Calculated properties

Crystal; Space group; System; Theory; Remark; top zone-centre optical mode [cm^-1]; experiment
WS2; P63/mmc; -2% biaxial strain in the (0001) plane; PBE+D3(BJ); without LO-TO splitting; 447; WS2 (P63/mmc): highest zone-centre phonon 438 cm⁻¹ (at 300 K, by infrared reflectance, on a pressed pellet)
ZrTi₆N₇ (zirconium titanium nitride); C2/m, #12; -; SevenNet-l3i5 (machine-learned potential); without LO-TO splitting; 604; -
Sr₃ZrTi₂O₉ (strontium zirconium titanium oxide); P4/mmm, #123; -; rigid-ion Morse (force field); without LO-TO splitting; 1021; -
CuGaO2; Pna21; -; DFT (PBEsol); without LO-TO splitting; 678; CuGaO2 (rhombohedral delafossite, R-3m): highest zone-centre phonon 729 cm⁻¹ (Raman spectroscopy)
BaCaTi₂O₆ (barium calcium titanium oxide); I4̄2m, #121; constrained to the SrCaTi₂O₆ lattice; DFT (PBEsol); without LO-TO splitting; 825; -
Pd-Ag-Bi compound Pd₂AgBi; Fm3̄m, #225; -; PET-OMAD-S (machine-learned potential); without LO-TO splitting; 143; -
B2 iron monoaluminide; -; biaxially strained by -0.8% in the (001) plane; EAM (force field); without LO-TO splitting; 271; -
Ge3 N8 Si3; P6̄, #174; uniaxially strained by +1% along [0001]; DFT (PBEsol); without LO-TO splitting; 972; -
Li₂SrNb₂S₇ (lithium strontium niobium sulfide); I4/mmm, #139; -; MACE-MPA-0 (machine-learned potential); without LO-TO splitting; 411; -
Hg3 S1 Se1 Te1; P3m1, #156; -; r2SCAN meta-GGA; without LO-TO splitting; 260; -
InAlSb₂ (indium aluminum antimonide); P3m1, #156; +1.8% shear deformation between [112̄0] and [0001]; PET-OMat-S (machine-learned potential); without LO-TO splitting; 290; -
As4 Ga8 N1 P3; R3m, #160; -; GFN1-xTB (tight binding); without LO-TO splitting; 333; -
S1 Se1 Zr1; P3m1, #156; uniaxially strained by +1.2% along [112̄0]; PBE+D3(BJ); without LO-TO splitting; 306; -
RhAl2; Fm-3m; -; r2SCAN meta-GGA; without LO-TO splitting; 308; -
Ge9 Si1; R3m, #160; -; GFN1-xTB (tight binding); without LO-TO splitting; 312; -
SnGe₃ (tin germanide); P4̄m2, #115; biaxially strained by +1% in the (100) plane; DFT (PBE); without LO-TO splitting; 238; -
Cs-Pd-Ni-Bi compound Cs₄PdNiBi₄; C2/m, #12; -; PET-OMat-S (machine-learned potential); without LO-TO splitting; 227; -
C2 Si1 Zr1; P6₃mc, #186; -; PET-OMAD-S (machine-learned potential); without LO-TO splitting; 813; -
orthorhombic calcium dichloride; Pnnm, #58; biaxially strained by +2.4% in the (010) plane; DFT (PBE); without LO-TO splitting; 237; -
InGa2Sb3; I-4m2; -1.2% biaxial strain in the (100) plane; r2SCAN meta-GGA; without LO-TO splitting; 221; -
arsenous iodide; R3̄, #148; P = 2 GPa; DFT-LDA; without LO-TO splitting; 213; AsI3 (R-3) at ambient pressure: highest zone-centre phonon 216 cm⁻¹ (solid-state vibrational spectra)
Th-Au compound ThAu₂; P6/mmm, #191; P = 1.5 GPa; DFT (PBEsol); without LO-TO splitting; 149; -
Pb6 S5 Se1; P2/m, #10; -; SevenNet-0 (machine-learned potential); without LO-TO splitting; 224; -
cadmium dichloride; -; two-dimensional crystal; DFT (PBEsol); without LO-TO splitting; 245; -
RbInZr₂O₆ (rubidium indium zirconium oxide); I4̄2m, #121; -; revPBE; without LO-TO splitting; 738; -
CsBa2AsCl2; P-6m2; +0.75% uniaxial strain along [11-20]; DFT (PBE); without LO-TO splitting; 160; -
NiV2; Fm-3m; -; DFT (PBE); without LO-TO splitting; 226; -
I1 Pb1 Sb1 Sr1; Pmm2, #25; constrained to the SrPbAsI lattice; PBE+D3(BJ); without LO-TO splitting; 163; -
Ru-Cu-Al compound RuCuAl; F4̄3m, #216; -; PET-MAD-S 1.6 (machine-learned potential); without LO-TO splitting; 287; -
indium mononitride; -; uniaxially strained by +3% along [0001], zero transverse strain; vdW-DF-cx; without LO-TO splitting; 521; InN (F-43m): highest zone-centre phonon 457 cm⁻¹ (film, Raman scattering)
Zn5C2Te; P-62m; -; DFT (PBE); without LO-TO splitting; 769; -
zinc telluride; -; -; DFT (PBEsol); without LO-TO splitting; 182; highest zone-centre phonon 177 cm⁻¹ (zinc blende, single crystal, 300 K, off-resonance Raman)